DFT results

According to GGA-PBE, TiV2Co3Sb3 in Imm2 has a volume of 16.7 Å3/atom. According to r2SCAN+D4, (POCl3)(Cl2)2 in Cm has a volume of 29.1 Å3/atom. At the r2SCAN+D3 level, La3SbO4Cl4 in P4mm shows a volume of 18.9 Å3/atom. At the r²SCAN level, Cs2BiNpO6 in Fm-3m shows a volume of 17.4 Å3/atom. At the r2SCAN+U level, Ba2MnO3 in C2/c shows a volume of 17.8 Å3/atom. As measured, Ba2MnO3 (Cc) has a volume of 17.88 Å³/atom (diffraction). At the r2SCAN+rVV10 level, MgCdBe2Te4 in I-42m shows a volume of 27.8 Å3/atom. According to GGA-PBE, Ca2CoNi3 in R-3m has a volume of 15.6 Å3/atom. At the r2SCANh level, 2H-AuAlO2 in P6_3/mmc shows a volume of 11.1 Å3/atom. At the HSE level, Rb13Fe4O17 in P1 shows a volume of 20.8 Å3/atom. At the vdW-DF3-opt2 level, ReTeS in F-43m shows a volume of 21.4 Å3/atom. Experiment gives it a volume of 21.11 Å³/atom (296 K, diffraction). At the GGA-PBE level, KAu in Pm-3m shows a volume of 32.4 Å3/atom. At the r2SCAN+rVV10 level, NaBiTeSe in P3m1 (no spin) shows a volume of 29.5 Å3/atom.